Ce2Ni3Si5 (space group Ibam) | r2SCAN | highest magnetic moment on any atom: 0.73 μ_B | volume magnetization μ0M: 0.00 T | abs((N_↑ − N_↓)/(N_↑ + N_↓)) at EF: 0.00 % | energy of the lowest non-ferromagnetic order relative to the ferromagnetic state: -11 meV per magnetic atom
CdGa₂GeO₆ (space group R3) | r2SCAN | D_calc: 6.70 g cm⁻³ | E_hull (compound itself excluded from the hull): 76 meV per atom | cohesive energy of the solid: 4.54 eV per atom
CsCuSe (space group Pmma) | r2SCAN, without spin-orbit coupling, averaged at 300 K, over all directions | mean hole effective mass mh*: 1.36 m_e
Sm₂SeS₂ (space group Immm) | r2SCAN+rVV10 | G: 24 GPa | elastic modulus (E): 62 GPa
HfZr₂O (space group Pnna) | r2SCAN | D_calc: 8.79 g cm⁻³ | E_hull (compound itself excluded from the hull): 21 meV per atom | cohesive energy of the solid: 6.63 eV per atom | density of states at the Fermi energy: 0.42 per eV per atom
orthorhombic BiSbSe3 (space group Pnma), temperature: 300, carriers: electrons, doping: 19 | r2SCAN | AMSET-calculated n-type mobility at 300 K along the axis with the second-highest mobility: 31 cm2/V·s | relative contribution of polar optical phonons to electron scattering in the pure crystal at 300 K: 98 % | polar optical phonon scattering rate of electrons in the pure crystal at 300 K: 103.6 per ps | μe (n = 10¹⁹ cm⁻³, 300 K, AMSET): 53 cm2/V·s | electron conductivity σn at 300 K (10¹⁹ electrons/cm³, AMSET): 84 S/cm | maximum n-type power factor along the best axis at 300 K (AMSET): 14.9 μW/(cm K²)
BaCuSeF (space group P4/nmm) | HSE06 | calculated direct gap Eg^dir: 2.55 eV | calculated Eg^SOC: 2.47 eV [experiment: band gap 3.0 eV (P4/nmm, 298 K, bulk, undoped), band gap 3.0 eV (298 K, bulk sample, undoped)]
Sn₃Se₄ (0001) surface (space group R3̄m) | r2SCAN | surface energy γ: 0.05 J/m²
B2 ScZn (2 1 1) surface (space group Pm3̄m) | r2SCAN | electron work function: 3.55 eV
Ag₂SnTe₃ (space group Cc), V_{Ag}⁰ defect, Ag-rich | r2SCAN | formation energy: 0.36 eV
Sc2TiAs2 (space group P4/nmm), (001) surface | r2SCAN | electron work function: 4.10 eV
Pr3Si6N11 (space group P4bm) | r2SCAN+rVV10 | mean atomic volume: 12.4 Å^3/atom [experiment: volume 12.35 Å³/atom (diffraction)]